ThOS (P4/nmm): theory against experiment

Lattice constant a. Calculations give 3.956 Å with HSE06 hybrid DFT, 3.963 Å with r²SCAN0, 3.981 Å with optB88-vdW, 3.992 Å with BEEF-vdW, 3.978 Å with DFT (PBE), 3.963 Å with optB86b-vdW, 3.977 Å with r2SCAN meta-GGA, 4.033 Å with BLYP, 3.915 Å with DFT-LDA, 4.011 Å with rVV10, 3.921 Å with HSE06+D3, 3.958 Å with PBE0, 4.066 Å with vdW-DF2 and 3.936 Å with DFT (PBEsol). In the lab it is 3.963 Å (PbFCl type), 3.96 Å (PbFCl type) and 3.958 Å (100 K, diffraction).

Bulk modulus. Calculations give 147.2 GPa with DFT (PBEsol), 143 GPa with r2SCAN meta-GGA and 127.1 GPa with SevenNet-l3i5 (machine-learned potential). Measurements give 201 GPa.

Density. Calculations give 8.965 g/cm³ with DFT (PBEsol), 8.77 g/cm³ with r²SCAN+rVV10, 8.75 g/cm³ with r²SCAN+D4, 8.75 g/cm³ with rev-vdW-DF2, 8.68 g/cm³ with r2SCAN meta-GGA, 8.66 g/cm³ with DFT (PBE) and 8.8 g/cm³ with HSE06 hybrid DFT. Measurements give 8.78 g/cm³ (tetragonal).

Volume. Calculations give 17.34 Å³/atom with AM05, 18.11 Å³/atom with BEEF-vdW, 17.29 Å³/atom with DFT (PBEsol), 17.85 Å³/atom with r2SCAN meta-GGA, 17.62 Å³/atom with HSE06 hybrid DFT, 18.16 Å³/atom with revPBE, 17.95 Å³/atom with optB88-vdW, 17.9 Å³/atom with DFT (PBE), 17.73 Å³/atom with revTPSS, 17.75 Å³/atom with SCAN, 16.99 Å³/atom with DFT-LDA, 17.63 Å³/atom with PBE0, 17.93 Å³/atom with SevenNet-l3i5 (machine-learned potential) and 18.34 Å³/atom with B3LYP. Experiment gives 17.62 Å³/atom (100 K, diffraction).

Lattice constant c. Calculations give 6.764 Å with r²SCANh, 6.649 Å with DFT-LDA, 6.727 Å with vdW-DF-cx, 6.82 Å with BEEF-vdW, 6.756 Å with SCAN, 6.962 Å with vdW-DF2, 6.761 Å with rev-vdW-DF2, 6.671 Å with HSE06+D3, 6.753 Å with PBE0, 6.696 Å with DFT (PBEsol), 6.772 Å with r2SCAN meta-GGA, 6.749 Å with HSE06 hybrid DFT, 6.749 Å with r²SCAN+D4 and 6.787 Å with DFT (PBE). Measurements give 6.747 Å (100 K, diffraction).

Band gap. Calculations give 1.21 eV with revPBE, 1.13 eV with DFT (PBE), 2.74 eV with PBE0, on the r²SCAN structure, 1.53 eV with r2SCAN meta-GGA, 2.13 eV with r²SCANh, 2.02 eV with HSE06 hybrid DFT, 0.84 eV with DFT-LDA, 1.39 eV with r²SCAN's gap plus its shift to 300 K, by r²SCAN's harmonic phonons, and in part a learned potential's expansion of a structure that it relaxed and DFT didn't, on the r²SCAN structure, 1.09 eV with rev-vdW-DF2, 1.49 eV with vdW-DF2, 2.14 eV with DD-RSH-CAM with spin-orbit coupling, 0.91 eV with DFT (PBEsol), 2.64 eV with PBE0 and 3.01 eV with r²SCAN0. Experiment gives 2.22 eV (single crystal, single-crystal optical absorption).